formula & space group & method & result & expt. \\
\hline
monoclinic Zr₆GeTa₂O₁₈ & P2₁ & HSE06 & calculated minimum direct band gap 3.83 eV & - \\
orthorhombic HgGaS₂Cl & Cmc2₁ & HSE06 & calculated minimum direct band gap 2.22 eV & - \\
orthorhombic Zn₃CrN₄ & Pmn2₁ & HSE06 & calculated minimum direct band gap 2.67 eV; density ρ 5.56 g/cc; energy above the convex hull of competing phases 182 meV/atom & - \\
hexagonal MgMoN₂ & P6₃/mmc & HSE06 & calculated minimum direct band gap 2.38 eV; calculated band gap in the presence of spin-orbit coupling 1.24 eV & - \\
triclinic W₃SeF₁₆ & P1 & r2SCAN+rVV10 & calculated minimum direct band gap 1.84 eV & - \\
tetragonal CaPbS₂ & I4₁/amd & HSE06 & calculated minimum direct band gap 2.03 eV & - \\
orthorhombic NH₄CsAg₂Cd₂I₈ & P222 & HSE06 & calculated minimum direct band gap 3.45 eV & - \\
orthorhombic CaTh(PO₄)₂ & Pmmn & HSE06 & calculated minimum direct band gap 7.27 eV & - \\
rhombohedral La₄C₉ & R3c & HSE06 & calculated minimum direct band gap 1.03 eV & - \\
orthorhombic RaSn₂O₅ & Cmce & HSE06 & calculated minimum direct band gap 3.18 eV; calculated band gap in the presence of spin-orbit coupling 3.18 eV; density ρ 7.51 g/cc; energy above the convex hull of competing phases 75 meV/atom & - \\
monoclinic Ca₈Gd₁₅AuO₃₂ & C2/m & HSE06 & calculated minimum direct band gap 3.79 eV & - \\
monoclinic SrBe₄O₅ & C2 & HSE06 & calculated minimum direct band gap 6.19 eV & - \\
cubic Cu₃SbS₃ & P2₁3 & HSE06 & calculated minimum direct band gap 2.25 eV & Cu3SbS3 (I-43m): band gap = 1.0 eV (approximate) \\
hexagonal SrBe₃O₄ & P6̄2c & HSE06 & calculated minimum direct band gap 5.72 eV & - \\
rhombohedral GaAlSbAs & R3m & HSE06 & calculated minimum direct band gap 0.22 eV; calculated band gap in the presence of spin-orbit coupling 0.00 eV & - \\
cubic RaO & F4̄3m & HSE06 & calculated minimum direct band gap 4.02 eV & - \\
orthorhombic ordered W₀.₅Mo₀.₅Se₂ & Ama2 & HSE06 & calculated minimum direct band gap 1.69 eV & W0.5Mo0.5Se2 (alloy, P63/mmc): smallest direct gap = 1.56 eV (optical absorption at room temperature) \\
MnU2O6 & Immm & HSE06 & calculated minimum direct band gap 2.64 eV; density ρ 9.41 g/cc; energy above the convex hull of competing phases 71 meV/atom & - \\
rhombohedral AcInO₃ & R3c & HSE06 & calculated minimum direct band gap 3.97 eV; calculated band gap in the presence of spin-orbit coupling 3.95 eV & - \\
monoclinic Ca₅Sn₂As₆ & P2/m & HSE06 & calculated minimum direct band gap 0.48 eV; calculated band gap in the presence of spin-orbit coupling 0.42 eV & - \\
rhombohedral ordered Sc₀.₂Al₀.₈N & R3m & HSEsol & calculated minimum direct band gap 2.85 eV; density ρ 3.49 g/cc; energy above the convex hull of competing phases 88 meV/atom & Sc0.2Al0.8N (wurtzite, P63mc): band gap = 5.4 eV (film, optical absorption) \\
Sr4Cu(PO4)3 & I-42d & HSE06 & calculated minimum direct band gap 4.40 eV; calculated band gap in the presence of spin-orbit coupling 4.34 eV & - \\
tetragonal CsRbSrSnO₄ & I4̄ & HSE06 & calculated minimum direct band gap 4.19 eV; density ρ 4.46 g/cc; energy above the convex hull of competing phases 28 meV/atom & - \\
monoclinic MgInAlP₂Se & Pc & HSE06 & calculated minimum direct band gap 2.64 eV & - \\
rhombohedral BaSnF₆ & R3̄ & HSE06 & calculated minimum direct band gap 7.84 eV & - \\
hexagonal Zn₂Mn₃O₈ & P6₃mc & HSE06 & calculated minimum direct band gap 3.21 eV; density ρ 5.32 g/cc; energy above the convex hull of competing phases 16 meV/atom & Zn2Mn3O8 (ordered spinel): density = 5.06 g/cm³ (X-ray density) \\
GdAlO₃ perovskite & Pnma & HSE06 & calculated minimum direct band gap 6.92 eV; density ρ 7.45 g/cc; energy above the convex hull of competing phases -8 meV/atom & optical gap = 7.08 eV (host exciton energy), density = 7.4 g/cm³ (perovskite, theoretical full density) \\
Cd2Zn2TeSe3 & C2 & HSE06 & calculated minimum direct band gap 1.78 eV & - \\
anti-CdCl2-type Cs₂O & - & HSE06 & calculated minimum direct band gap 2.92 eV; calculated band gap in the presence of spin-orbit coupling 2.26 eV & smallest direct gap = 2.2 eV (powder, 4.2 K, optical absorption), band gap = 2.0 eV (approximate) \\
Sr3SnSeS3 & Pm-3m & HSE06 & calculated minimum direct band gap 1.04 eV; calculated band gap in the presence of spin-orbit coupling 0.71 eV & - \\
rhombohedral MoGa₃Al & R3̄m & HSE06 & calculated minimum direct band gap 0.22 eV & - \\
monoclinic Rb₄TiO₄ & C2/c & HSE06 & calculated minimum direct band gap 4.27 eV; calculated band gap in the presence of spin-orbit coupling 4.21 eV; density ρ 3.80 g/cc; energy above the convex hull of competing phases -47 meV/atom & - \\